InBN2 (P-4m2, tetragonal), ε_biax = -0.75% in the (110) plane / PET-MAD-S 1.6 (machine-learned potential) / ΔE vs. the undeformed cell 1.326 meV/atom / half-trace of the in-plane stress tensor (compression negative) -2.841 GPa
YFe2GeSi (I4mm, tetragonal) / PBEsol / density 6.693 g/cm^3 / nearest-neighbor distance averaged over all atoms 2.412 Å / length of lattice vector a 3.937 Å / length of lattice vector c 9.643 Å / average of the 4 shortest interatomic distances from the Fe site 2.272 Å
orthorhombic InS / HSEsol / theoretical energy band gap 1.51 eV [expt.: band gap 2.11 eV (orthorhombic, single crystal, 10 K, optical absorption)]
GeSi5C5Sn (P3m1, trigonal), ε_biax = +0.8% in the (0001) plane / PET-MAD-S 1.6 (machine-learned potential) / ΔE vs. the undeformed cell 1.726 meV/atom / half-trace of the in-plane stress tensor (compression negative) 2.724 GPa
MgAg2TiS4 (I-42m, tetragonal) / vdW-DF3-opt1 / electron effective mass m* 1.19 m0
Cs3Na3P2 (R-3m, rhombohedral) / r²SCAN (remark: doubtful) / harmonic average of the effective mass of holes over crystal directions 1.827 m0
In2Al2PAs3 (R3m) / HSE06 / theoretical energy band gap 1.50 eV
WIr2Si2 (P-3m1, trigonal) / PET-MAD-S 1.6 (machine-learned potential) (remark: doubtful: it relaxed to a cell whose proportions differ from the given one's by over 8%) / elastic stiffness c44 80.36 GPa / νH 0.424 / polycrystalline P-wave velocity 4.264 km s⁻¹ / polycrystalline transverse sound velocity 1.545 km s⁻¹ / ΘD (elastic) 211.7 K
Pb5SnS6 (C2/m, monoclinic) / PBEsol / volume per atom 25.3 A^3/atom
C54 TiSi2, -2.4% axial strain in the [100] direction / MACE-MPA-0 (machine-learned potential) / wavenumber of the lowest-lying optical phonon at the Brillouin zone centre (negative if imaginary) 186.3 cm⁻¹
D03 Fe3Ge, -1.2% axial strain in the [111] direction / r²SCAN / density of electronic states g(E) within roughly 0.2 eV on either side of the Fermi level 0.772 states/eV per atom / average Fermi velocity 3.597 10⁵ m/s / spin polarization ratio near the Fermi energy -50.47 % / maximum site-projected spin moment 2.703 Bohr magnetons / ΔE vs. the undeformed cell 1.196 meV/atom / tension-positive uniaxial stress -2.756 GPa [expt.: unstrained Fe3Ge (Pm-3m): ordered moment 2.2 μB (for Fe, by magnetisation measurements)]
AuAl (Pm-3m, cubic), using the PdAl cell parameters / r²SCAN (remark: without LO-TO splitting) / highest phonon wavenumber at q = 0 (without LO–TO splitting) 240 cm⁻¹